Calculated properties

crystal & space group & case & functional & remark & result & expt. \\
\hline
GeO8Si2Sn & Pmmm, #47 & - & RPBE & - & hole effective mass (harmonic mean over directions) 1.580 mₑ & - \\
O6Pb2SnTi & P4mm, #99 & - & GW (G₀W₀@PBE) & - & calculated bandgap energy 3.49 eV & - \\
2H-GaSb & - & - & PW91 & - & volume per atom 30.3 Å3/atom & - \\
MgN2Si & R3m, #160 & - & PBEsol+D3(BJ) & - & calculated minimum direct band gap 1.651 eV & MgN2Si (Pna21): smallest direct gap 6.35 eV (film, optical transmittance) \\
CoFeNi & I4mm, #107 & +1% isotropic strain within the (100) plane & SevenNet-0 (machine-learned potential) & - & E_strained − E_unstrained 1.034 meV/atom; mean in-plane stress (negative in compression) 1.480 GPa & - \\
CsH2K & R-3m, #166 & lattice fixed to that of CsRbH2 & revTPSS & - & calculated bandgap energy 3.06 eV & - \\
TiTa3Co8 & P-4m2 & -2% biaxial strain in the (001) plane & DFT-PBEsol & - & perpendicular strain ε⊥ along the (001) normal 1.879 % & - \\
Al5CoCu & Cm, #8 & under uniaxial strain of +1.2% in the [010] direction & MACE-MPA-0 (machine-learned potential) & - & volume per atom 14.3 Å3/atom & - \\
BaOSZn & Cmcm, #63 & +3.6% isotropic strain within the (100) plane & DFT-PBEsol & - & calculated minimum direct band gap 2.299 eV & - \\
HfO4Si & R-3m, #166 & +1.5% isotropic strain within the (0001) plane & DFT-PBE & doubtful & hole effective mass (harmonic mean over directions) 1.886 mₑ & - \\
InSbSeTe2 & - & 2D slab, -1% in-plane biaxial strain & DFT-PBE & - & average nearest-neighbor distance 2.940 Å; distance between the outermost atomic planes 6.899 Å; minimum first-shell coordination distance d_min of Sb 2.983 Å; largest Sb–ligand distance in the first coordination shell 3.021 Å & - \\
S2Sn & - & 2D slab & DFT-PBE & - & conduction band minimum below the vacuum level 5.24 eV & - \\
CoSn & P6_3/mmc, #194 & - & DFT-r2SCAN & - & volume per atom 17.3 Å3/atom & - \\
AsTi & P6_3/mmc, #194 & - & DFT-PBE & - & DOS at EF 0.906 states/eV per atom; spin polarization near the Fermi level 5.17 %; maximum atom-resolved spin moment 0.167 μ_B & - \\
Bi2FeO6Ru & R3, #146 & - & PET-OMat-S (machine-learned potential) & - & Hill shear modulus 33.05 GPa; Hill Young's modulus EH 89.63 GPa; C11 186.8 GPa; C12 127.1 GPa; C13 70.60 GPa; C33 104.3 GPa & - \\
hcp Pd & P6_3/mmc, #194 & 4.5 GPa & DFT-r2SCAN & doubtful & mass density 12.01 g cm⁻³ & Pd (cubic, Fm-3m) at ambient pressure: density 12.02 g/cm³ (293 K) \\
GeMo2NbSi5 & Cm, #8 & - & MACE-MPA-0 (machine-learned potential) & - & softest optical mode frequency at q = 0 (negative if unstable) 162.3 cm-1 & - \\
BInN2 & P-6m2, #187 & - & rVV10 & without LO-TO splitting & highest phonon wavenumber at q = 0 (without LO–TO splitting) 874 cm-1 & - \\
Hf2KO6Sc & Amm2, #38 & 2.5 GPa & DFT-r2SCAN & doubtful & conduction-band effective mass 2.68 mₑ & - \\
AlGa3O6 & Cm, #8 & under uniaxial strain of +1.2% in the [100] direction & GFN1-xTB (tight binding) & - & E_strained − E_unstrained 0.552 meV/atom; axial stress under uniaxial loading (tensile positive) 1.319 GPa & - \\
In2O6SiZn & R-3, #148 & ε_biax = +3% in the (0001) plane, all other strains zero & PET-MAD-S 1.6 (machine-learned potential) & - & E_strained − E_unstrained 26.40 meV/atom; mean in-plane stress (negative in compression) 12.65 GPa & - \\
Al2GaSb3 & P3m1, #156 & - & MACE-MPA-0+D3(BJ) (machine-learned potential) & - & volume per atom 28.9 Å3/atom & - \\
wurtzite AlP & P63mc & -2.4% biaxial strain in the (11-20) plane & WC & - & conduction-band effective mass 0.32 mₑ & - \\
Pt & - & - & DFT-PBEsol & - & C44 78.95 GPa & C44 76.5 GPa (fcc) \\